Calculated properties

Within DFT (PBE), As3 P1 Pb6 [R-3m] (biaxial ε_∥ = +1.5%, (0001) plane) is found to have a cell volume per atom of 34.3 Å3/atom.
Within PET-OMat-S (machine-learned potential), Ba1 O6 Sr1 Ti2 [P4/mmm] (biaxial ε_∥ = -1%, (001) plane) is found to have a cell volume per atom of 12.5 Å3/atom.
C5 Ta1 Zr4 [I4/mmm] ([100] axis strained uniaxially by +0.8%) was studied in SevenNet-0 (machine-learned potential), where its cell volume per atom equals 12.7 Å3/atom.
Experiment gives Na2SO4 (Cmcm) a volume of 12.57 Å³/atom (diffraction). phase III sodium sulphate was studied in DFT (r2SCAN), where its cell volume per atom equals 12.3 Å3/atom.
Experimentally, Te3Cl2 (P21/c) has a volume of 30.26 Å³/atom (diffraction). tritellurium dichloride (Te3Cl2) [P21/c] was studied in PBE+D3(BJ), where its cell volume per atom equals 30.0 Å3/atom.
Within DFT (r2SCAN), S1 Se1 Ti2 [P-6m2] is found to have a cell volume per atom of 16.0 Å3/atom.
NbP [I41md] (-2.4% biaxial strain in the (100) plane) was studied in DFT (PBE), where its cell volume per atom equals 15.6 Å3/atom.
Measurements on Ba2SnO4 (I4/mmm) find a volume of 16.17 Å³/atom (diffraction). Within rigid-ion Morse (force field), barium orthostannate (Ba2SnO4) [I4/mmm] is found to have a cell volume per atom of 16.4 Å3/atom.
Cd5HgTe6 [P3m1] was studied in PET-OMat-S (machine-learned potential), where its cell volume per atom equals 36.5 Å3/atom.
When Ga2O3 (C2/m) is measured, the volume is 10.44 Å³/atom (273 K, diffraction). corundum-type gallium(III) oxide was studied in SevenNet-l3i5 (machine-learned potential), where its cell volume per atom equals 10.1 Å3/atom.
Ge7 Si4 Sn3 [R3m] (biaxial ε_∥ = -0.8%, (0001) plane) was studied in PET-MAD-S 1.6 (machine-learned potential), where its cell volume per atom equals 24.2 Å3/atom.
Au1 In1 Mn1 Ni1 [F-43m] was studied in PET-OMat-S (machine-learned potential), where its cell volume per atom equals 16.1 Å3/atom.